Computed values

1. zircon-type scandium phosphate (space group I41/amd, tetragonal): PBEsol cell volume per atom 10.5 Å^3/atom; vs experiment: volume = 10.43 Å³/atom (diffraction)
2. CoNiAl2 (space group P4/mmm, tetragonal): r2SCAN calculated band gap 0.00 eV
3. rutile SnO2 (space group P42/mnm): LDA orientationally averaged effective hole mass (harmonic average) 1.364 m0
4. TaRhAl2 (space group P4/mmm, tetragonal): PW91 ΔH_f -0.47 eV atom⁻¹
5. PdCd (space group P4/mmm, tetragonal): PBEsol (remark: without LO-TO splitting) highest phonon wavenumber at q = 0 (without LO–TO splitting) 187 1/cm
6. MoPt (space group Pmma, orthorhombic): PBE cell volume per atom 15.5 Å^3/atom
7. ScAlN2 (space group P-4m2), -1% biaxial strain in the (001) plane: PBE cell volume per atom 12.5 Å^3/atom
8. shandite Ni3Sn2S2, (0001)-plane biaxial strain: +1.5%, cell clamped out of plane: PBEsol resistivity ρ at 300 K 52.4 μΩ cm; vs experiment: unstrained Ni3Sn2S2 (R-3m): resistivity = 40 μΩ cm (polycrystal, 98% dense, 300 K, Linseis LSR3-800)